Formula & Space group & System & Functional & Remark & Result & experimental value \\
\hline
Ge1 Ni2 Si1 & P2$_{1}$/m & - & GGA-PBEsol & - & volumetric mass density 7.26 g/cm3; ΔE vs. competing phases 5 meV/atom; N(E$_{F}$) 0.28 per eV per atom & - \\
Li$_{2}$TbYTe$_{4}$ (lithium terbium yttrium telluride) & Cm & - & HSE & 4f levels left out & calculated min. direct gap 1.46 eV; calculated band gap including spin-orbit coupling 1.00 eV & - \\
CsPt$_{2}$Te$_{3}$ (cesium platinum telluride) & P$\bar{3}$m1 & - & r2SCAN+rVV10 & - & volume 33.2 A^3/atom & - \\
Tl$_{2}$Ba$_{2}$Cu$_{3}$F$_{12}$ (thallium barium copper fluoride) & Pn$\bar{3}$ & - & r²SCAN & - & ΔE$_{f}$ -2.60 eV per atom & - \\
Sr2RuO4 & Pbam & - & r²SCAN & - & modulus of elasticity in shear 57 GPa; Young modulus 148 GPa & Sr2RuO4 (I4/mmm): shear modulus 66.79 GPa (single crystal, 295 K) \\
YRh$_{2}$P$_{2}$ (yttrium rhodium phosphide) & I4/mmm & - & r²SCAN & - & ΔE$_{f}$ -1.19 eV per atom & - \\
B2 Be1 N2 & R$\bar{3}$m & - & r²SCAN & - & volumetric mass density 3.19 g/cm3; E$_{coh}$ per atom 5.77 eV per atom & - \\
CuBe4AlO6 & P63/mmc & (10-11) surface & r2SCAN+U & may be polar & E$_{surf}$ 1.74 J m-2 & - \\
As1 Cl1 S2 Zn4 & I$\bar{4}$ & - & derived from HSE06, and from the study of doping limits (r2SCAN, against HSE06's band edges) & - & energy difference between the n-type and p-type doping limits 0.35 eV & - \\
Al1 Ca1 Hf1 La1 O6 & P2$_{1}$ & - & HSE & - & calculated E$_{g}$ 6.61 eV & - \\
Mg4TeSe3 & R-3m & - & HSE & - & calculated min. direct gap 2.10 eV; calculated band gap including spin-orbit coupling 0.83 eV & - \\
Ca1 F2 K1 N1 Sr1 & P$\bar{3}$m1 & - & r²SCAN & - & magnetic moment per atom 0.00 μB per atom & - \\